formula  symmetry  case  measured  method  result
O₄PbS  Pmn2₁  -  -  r2SCAN+rVV10  average volume per atom 14 Å³ per atom
YPd  Pm-3m  (211) surface  -  DFT-r2SCAN  surface energy per unit area 1.2 J m⁻²
CCl4  I-42m  -  -  PBE+D3  magnetization M 0.0 Bohr magnetons per atom
La₂PdSe₄  I4̄2d  -  -  r2SCAN+rVV10  average volume per atom 26 Å³ per atom
1T-CNb₂S₂  -  -  CNb2S2 (MXene): band gap 0 eV (a metal, no gap)  DFT-HSE06  calculated electronic band gap 0.0 eV
CrV2O5  C2/c  -  -  DFT-r2SCAN  highest magnetic moment on any atom 2.48 Bohr magnetons; absolute DOS spin polarization at EF 100 %
B₄MoV  R3̄m  -  -  DFT-r2SCAN  rigidity modulus 244 GPa; tensile modulus 578 GPa
MnNpF7  Imma  -  -  r2SCAN+U  theoretical density 4.15 g/cm^3; density of states at the Fermi level 0.61 per eV per atom
Li₂NiO₄Pt  Imma  -  -  r2SCAN+U  magnetization M 0.0 Bohr magnetons per atom
RaFeO3  R-3m  -  -  r2SCAN+U  theoretical density 7.98 g/cm^3; energy above the lowest-energy combination of other phases 13 meV per atom; density of states at the Fermi level 0.15 per eV per atom
Li5PSe  R3m  -  -  DFT-r2SCAN  theoretical density 2.22 g/cm^3; energy above the lowest-energy combination of other phases 36 meV per atom; cohesive energy 3.01 eV per atom
PrB6  Pm-3m  -  volume 10.00 Å³/atom (diffraction)  DFT-PBE  average volume per atom 10 Å³ per atom
Fe₃O₆Zn  R3̄  -  -  r2SCAN+U  calculated electronic band gap 0.0 eV
Au₄Ga₄Sr  I422  -  -  DFT-r2SCAN  average volume per atom 21 Å³ per atom
CoF₆PdTl₂  P4/mmm  -  -  r2SCAN+U  highest magnetic moment on any atom 2.60 Bohr magnetons; saturation magnetic polarisation Js 0.00 T; energy by which FM order is favored over the best competing order -196 meV per magnetic atom
BeCO₃  Ama2  -  -  PBE0  calculated electronic band gap 8.9 eV
Ag₂AuCsTe₂  P1̄  -  -  r2SCAN+rVV10  theoretical density 7.14 g/cm^3; energy above the lowest-energy combination of other phases 31 meV per atom; cohesive energy 3.09 eV per atom
Br₅Fr₃Sn  C2/c  -  -  r2SCAN+rVV10  average volume per atom 43 Å³ per atom
BeTe  P4₂/mnm  -  -  DFT-r2SCAN  magnetization M 0.0 Bohr magnetons per atom
AsRuTi  Pnma  -  -  PET-MAD, harmonic (on a structure that the potential relaxed and DFT didn't)  wavenumber of the lowest-lying q = 0 optical phonon computed with an ML potential (negative for an unstable mode) 83 1/cm; maximum phonon frequency at Γ from a machine-learned interatomic potential (no NAC) 286 1/cm; MLIP-predicted frequency of the softest cell-doubling mode (negative for an unstable mode) 56 1/cm; most negative phonon frequency (MLIP, 0 if no imaginary modes) 0 1/cm; MLIP maximum phonon frequency 292 1/cm; mean phonon frequency ⟨ω⟩ (MLIP) 184 1/cm
Y3Mn5Ni10  P6mm  -  -  r2SCAN+rVV10  ΔHf -0.2 eV per atom
O  C2/m  -  -  r2SCAN+D4  ΔHf -0.1 eV per atom
CdLu₂O₄  Fd3̄m  -  -  r2SCANh  calculated smallest direct gap 3.51 eV; theoretical density 8.57 g/cm^3; energy above the lowest-energy combination of other phases 50 meV per atom
Bi₅I₅S₃Se₂  Cm  -  -  r2SCAN+D4  magnetization M 0.0 Bohr magnetons per atom